We ran PBEsol on CuTa in R-3m ((0001)-plane biaxial strain: +0.75%) and found that its lattice constant a is 2.781 Å, its lattice constant c is 13.63 Å, its density is 13.34 g/cm³, its mean distance to the nearest neighbour is 2.781 Å, its shortest distance from Ta to its first shell of neighbours is 2.781 Å and its longest distance from Ta to its first shell of neighbours is 2.782 Å.
When PtBi (P63/mmc) is measured, a = 4.315, c = 5.49 Å (NiAs type). When NiAs-type platinum monobismuthide is calculated with PBEsol, the lattice constant a is 4.365 Å, the lattice constant c is 5.482 Å, the density is 14.84 g/cm³, the mean distance to the nearest neighbour is 2.805 Å and the shortest distance from Pt to another atom is 2.741 Å.
When SnZnPAs in Pmm2 (+0.5% uniaxial deformation along [010]) is calculated with PBE, the lattice constant a is 4.123 Å, the lattice constant b is 4.152 Å, the lattice constant c is 5.787 Å, the density is 4.860 g/cm³, the mean distance to the nearest neighbour is 2.471 Å and the shortest distance from As to its first shell of neighbours is 2.481 Å.
When ordered WS0.75Se1.25 in P3m1 (+2.25% uniaxial deformation along [0001]) is calculated with r2SCAN+D3(BJ), the lattice constant a is 3.246 Å, the lattice constant c is 26.24 Å, the density is 8.508 g/cm³, the mean distance to the nearest neighbour is 2.480 Å, the shortest distance from W to its first shell of neighbours is 2.416 Å and the longest distance from W to its first shell of neighbours is 2.529 Å.
When RuNbPb2O6 in P4/mmm is calculated with PBE, the lattice constant a is 4.053 Å, the lattice constant c is 8.020 Å, the density is 8.879 g/cm³, the mean distance to the nearest neighbour is 2.146 Å, the shortest distance from Ru to its first shell of neighbours is 2.026 Å and the longest distance from Ru to its first shell of neighbours is 2.038 Å.
We ran PBEsol on ordered Ge0.125Si0.875 in R3 ((0001)-plane biaxial strain: -1%) and found that its lattice constant a is 9.317 Å, its lattice constant c is 5.782 Å, its density is 3.086 g/cm³, its mean distance to the nearest neighbour is 2.350 Å, its shortest distance from Si to its first shell of neighbours is 2.338 Å and its longest distance from Si to its first shell of neighbours is 2.410 Å.
When MoSSe in Cm ((100)-plane biaxial strain: -2.4%) is calculated with PBE+D3(BJ), the lattice constant a is 25.66 Å, the lattice constant b is 3.135 Å, the lattice constant c is 5.425 Å, the density is 6.436 g/cm³, the mean distance to the nearest neighbour is 2.427 Å and the shortest distance from Mo to its first shell of neighbours is 2.379 Å.
When CdSiN2 in R3m (at 4 GPa) is calculated with PBE, the lattice constant a is 3.133 Å, the lattice constant c is 17.22 Å, the density is 5.735 g/cm³, the mean distance to the nearest neighbour is 1.834 Å, the shortest distance from N to its first shell of neighbours is 1.628 Å and the longest distance from N to its first shell of neighbours is 1.919 Å.
When TaAlPb2O6 in P4/mmm is calculated with LDA, the lattice constant a is 3.919 Å, the lattice constant c is 7.750 Å, the density is 10.02 g/cm³ and the mean distance to the nearest neighbour is 2.065 Å.
We ran PBE on Cu2CaO2 in I4_1/amd (at 5 GPa) and found that its lattice constant a is 5.172 Å, its lattice constant c is 9.571 Å, its density is 5.167 g/cm³, its mean distance to the nearest neighbour is 1.936 Å, its shortest distance from Cu to its first shell of neighbours is 1.856 Å and its longest distance from Cu to its first shell of neighbours is 1.856 Å.
When TaTiSi2 in Pm (at 2.5 GPa) is calculated with r²SCAN, the lattice constant a is 4.483 Å, the lattice constant b is 7.482 Å, the lattice constant c is 7.088 Å, the density is 7.962 g/cm³, the mean distance to the nearest neighbour is 2.561 Å and the shortest distance from Si to its first shell of neighbours is 2.544 Å.
We ran LDA on ordered Ge0.25Si0.75 in P3m1 and found that its lattice constant a is 3.842 Å, its lattice constant c is 6.350 Å, its density is 3.208 g/cm³, its mean distance to the nearest neighbour is 2.355 Å, its shortest distance from Ge to its first shell of neighbours is 2.367 Å and its longest distance from Ge to its first shell of neighbours is 2.396 Å.
When Cu8HfSrGe2 in Cmmm ((010)-plane biaxial strain: -2.4%) is calculated with PBEsol, the lattice constant a is 4.820 Å, the lattice constant b is 8.838 Å, the lattice constant c is 7.998 Å, the density is 8.964 g/cm³, the mean distance to the nearest neighbour is 2.501 Å and the shortest distance from Sr to its first shell of neighbours is 2.842 Å.
When NbTaO5 in C2/m (+1% uniaxial deformation along [010]) is calculated with PBE, the lattice constant a is 13.71 Å, the lattice constant b is 7.848 Å, the lattice constant c is 3.856 Å, the density is 5.903 g/cm³, the mean distance to the nearest neighbour is 1.948 Å and the shortest distance from Nb to its first shell of neighbours is 1.913 Å.
Measurements on BaI2 (Pnma) find a = 8.922, b = 5.304, c = 10.695 Å (diffraction, on the paper's own axes) and a density of 5.15 g/cm³ (printed as specific gravity). When BaI2 in Pnma is calculated with PBEsol, the lattice constant a is 8.763 Å, the lattice constant b is 5.224 Å, the lattice constant c is 10.57 Å, the density is 5.368 g/cm³ and the mean distance to the nearest neighbour is 3.467 Å.
Measurements on SiO2 (Cc) find a = 18.49, b = 4.991 Å (single crystal, single-crystal X-ray diffraction, on the paper's own axes) and a density of 2.27 g/cm³ (low tridymite (monoclinic), 293 K). When silicon(IV) oxide (SiO2) in Cc is calculated with PBEsol, the lattice constant a is 5.085 Å, the lattice constant b is 8.733 Å, the lattice constant c is 8.385 Å, the density is 2.145 g/cm³, the mean distance to the nearest neighbour is 1.616 Å and the β of the conventional cell is 91.53 °.
We ran PBEsol on NiPtSi2 in Pmn2_1 (at 6 GPa) and found that its lattice constant a is 3.463 Å, its lattice constant b is 5.288 Å, its lattice constant c is 5.688 Å, its density is 9.883 g/cm³, its mean distance to the nearest neighbour is 2.323 Å and its shortest distance from Si to its first shell of neighbours is 2.322 Å.
When a sheet of MgSn3O4 is calculated with PBEsol (remark: doubtful), the lattice constant a is 3.900 Å, the lattice constant b is 7.479 Å and the shortest distance from Sn to its first shell of neighbours is 2.186 Å.
We ran PBE+U on Ga12PdEu4 in Im-3m and found that its lattice constant a is 8.920 Å.
When Bi5Pb in P-62m (at 6 GPa) is calculated with PBEsol, the lattice constant a is 5.933 Å, the lattice constant c is 5.436 Å, the density is 12.55 g/cm³ and the mean distance to the nearest neighbour is 3.361 Å.
Experiment gives unstrained GaLiGe (hexagonal, P63mc) a = 4.17, c = 6.78 Å (X-ray diffraction) and a density of 4.84 g/cm³ (from lattice constants). When GaLiGe in P6_3mc ((0001)-plane biaxial strain: -2%) is calculated with PBEsol, the lattice constant a is 4.112 Å, the lattice constant c is 6.827 Å, the density is 4.960 g/cm³, the mean distance to the nearest neighbour is 2.566 Å, the shortest distance from Ga to its first shell of neighbours is 2.503 Å and the longest distance from Ga to its first shell of neighbours is 2.733 Å.
When NiFeSi2 in P2_1 ((001)-plane biaxial strain: -1.5%) is calculated with PBE, the lattice constant a is 4.387 Å, the lattice constant b is 4.408 Å, the lattice constant c is 4.519 Å, the density is 6.489 g/cm³, the mean distance to the nearest neighbour is 2.299 Å and the shortest distance from Fe to its first shell of neighbours is 2.271 Å.
When WMo6 in Fmmm is calculated with PBEsol, the lattice constant a is 3.132 Å, the lattice constant b is 4.433 Å, the lattice constant c is 31.06 Å, the density is 11.70 g/cm³, the mean distance to the nearest neighbour is 2.712 Å and the shortest distance from W to its first shell of neighbours is 2.714 Å.
We ran PBE on Ni2CoHf2Si4 in Imm2 and found that its lattice constant a is 3.867 Å, its lattice constant b is 6.504 Å, its lattice constant c is 11.15 Å, its density is 7.649 g/cm³ and its mean distance to the nearest neighbour is 2.404 Å.